Computed values

HSE06 gives N substituting for O in rhombohedral BaTiO3 (R3m) (16.7% N) a theoretical widest DOS gap near the Fermi level E$_F$ of 0.840 eV, a theoretical energy gap between occupied and unoccupied states of 0.000 eV, a total magnetization of the cell of 1 Bohr magnetons and a highest spin magnetic moment among all atomic sites of 0.650 Bohr magnetons. Measurements on undoped BaTiO3 (perovskite, P4mm) find a band gap of 3.3 eV (approximate).
SevenNet-0 (machine-learned potential) gives the neutral point defect Sn$_{Si}$ (site 4 of 4) in ordered Sn$_{0.2}$Si$_{0.8}$C (P3m1) (pure-element reservoirs, 30-atom supercell) a formation energy E$_f$ of 2.5 eV.
PBE predicts that a (10-10) film of InSc2N3 (about 11 Å thick ({211} on the underlying cubic axes), with Sb for the outermost N) has a mean density of states in a window of roughly ±0.2 eV centred on E$_F$ of 0.294 states/eV per atom.
PBEsol+D3 predicts that the point defect C$_{N}$ in LaN$_3$O$_6$ (R3m) (16.7% C doping) has a total magnetization of the cell of 1 Bohr magnetons and a highest spin magnetic moment among all atomic sites of 0.585 Bohr magnetons.
PBEsol predicts that the (110) surface plane of Co$_2$RhAl (Pmmm) (d$_{slab}$ = 6.3 Å) has a nearest-neighbor distance averaged over all atoms of 2.498 angstrom, a height difference between the highest and lowest nuclei in the film of 4.688 angstrom and a shortest nearest-neighbor distance of 2.454 angstrom.
PBE+D3(BJ) gives MgCa$_3$Cl$_8$ (C2/m) a mean bond length at the Mg site for 6-fold coordination of 2.547 angstrom and a mean bond length at the Ca site for 6-fold coordination of 2.730 angstrom.
LDA predicts that the (11-20) surface plane of CuBaP (P6$_3$/mmc) (d$_{slab}$ = 4.1 Å) has an EA of 2.3 eV.
r²SCAN predicts that the (11-20) surface plane of ordered AlP$_{0.5}$As$_{0.5}$ (R3m) (d$_{slab}$ = 11.8 Å) (remark: doubtful: it includes the strain energy of another functional's geometry) has a surface energy γ of 0.9 J/m².
PBE predicts that the (001) surface of RuNiGe2 (P21/m) (12.6 Å film) (remark: doubtful: it includes the strain energy of another functional's geometry) has a surface energy γ of 1.5 J/m².
PBEsol predicts that the point defect C$_{B}$ in YB$_6$ (Pm-3m) (4.17% C doping) has a mean density of states in a window of roughly ±0.4 eV centred on E$_F$ of 0.128 states/eV per atom.
LDA gives a two-dimensional structure of WTaSe$_4$ (Pmmn) (1-layer) a WF of 5.6 eV.
PET-MAD-S 1.6 (machine-learned potential) gives the neutral point defect Si$_{Ge}$ in ordered Ge$_{0.2}$Si$_{0.8}$ (R-3m) (Ge-rich case, periodic cell with 30 atoms) a formation energy E$_f$ of 0.0 eV.
r2SCAN+D3(BJ) gives a two-dimensional structure of α-SnO (P4/nmm) (1-layer) a theoretical direct band gap of 3.659 eV. As measured, bulk SnO (P4/nmm) has a smallest direct gap of 2.27 eV.
PBE gives L10 MnNi a mean density of states in a window of roughly ±0.4 eV centred on E$_F$ of 0.691 states/eV per atom, a degree of spin polarisation around E$_F$ of -42.10 %, a highest spin magnetic moment among all atomic sites of 3.536 Bohr magnetons, an isotropically averaged Drude plasma energy of 5.449 eV, an ab-plane unscreened plasma frequency of 5.016 eV and a c-axis Drude plasma frequency of 6.226 eV.
PBE predicts that the (11-20) surface of 15R-ZnS (R3m) (5.8 Å film) has an EA of 3.6 eV. In the lab, ZnS (phase not stated) shows an electron affinity of 3.9 eV (300 K).
HSEsol gives the (11-20) surface plane of ordered Cd$_{0.25}$Zn$_{0.75}$O (P3m1) (d$_{slab}$ = 4.9 Å) a theoretical bandgap energy of 2.8 eV. Measurements on Cd0.25Zn0.75O (alloy, P63mc) find a band gap of 2.46 eV (film, near-band-edge luminescence).
r2SCAN+rVV10 predicts that the point defect I$_{Se}$ (next to 3 Bi) in Bi$_2$MnSe$_2$Te$_2$ (P1) (1 out of 8) (remark: doubtful: it includes the strain energy of another functional's geometry) has a substitutional energy of 0.7 eV.
HSE06 gives the (100) surface plane of AlIn$_2$Sb$_3$ (I-4m2) (d$_{slab}$ = 6.8 Å) an ionisation energy of 5.1 eV.
LDA gives the point defect Pb$_{Ge}$ in ordered NiGe$_{0.25}$Si$_{0.75}$ (Pm) (1 out of 4) a unit-cell edge length a of 5.164 angstrom, a lattice constant b of 3.371 angstrom, a cell parameter along the c axis of 5.575 angstrom, a doped-site bond distance d$_{avg}$, averaged over the 8 nearest neighbours of 2.594 angstrom and a per-atom volume change ΔV/V$_0$ of 2.611 %.
PET-OMat-S (machine-learned potential) predicts that the (110) surface of Cs2Ni3Se4 (Fmmm) (8.1 Å film) has a surface energy γ of 0.6 J/m².
HSE06 predicts that the (010) surface plane of Ga$_3$P$_2$Sb (Imm2) (d$_{slab}$ = 6.1 Å) has an EA of 4.6 eV.
MACE-MPA-0 (machine-learned potential) predicts that the point defect In$_{Cd}$ in CdAs$_2$ (I4$_1$22) (1 out of 8) has a substitutional energy of 0.1 eV.
PBEsol gives AlNaK$_2$H$_6$ (Fm-3m) a density ρ of 1.735 g cm⁻³, a nearest-neighbor distance averaged over all atoms of 2.031 angstrom, a unit-cell edge length a of 8.010 angstrom and a mean bond length at the K site for 12-fold coordination of 2.841 angstrom. Experimentally, it has a = 8.121 Å (cubic elpasolite, powder, synchrotron XRD).
r²SCAN predicts that ZrGeSi$_4$N$_8$ (Pm) has a direction-averaged optical dielectric constant of 4.784 and a directionally averaged long-wavelength refractive index of 2.187.